DFT results

Al2InN3 in P-3m1
functional: HSE06 hybrid DFT
calculated minimum direct energy gap: 3.961 eV

β-GaSe in P6<sub>3</sub>/mmc, two-dimensional (2D) nanosheet, 2 layers thick
functional: PBEsol+D3(BJ)
calculated minimum direct energy gap: 1.740 eV
experiment: bulk GaSe (P63/mmc): smallest direct gap 1.97 eV (powder, diffuse reflectance)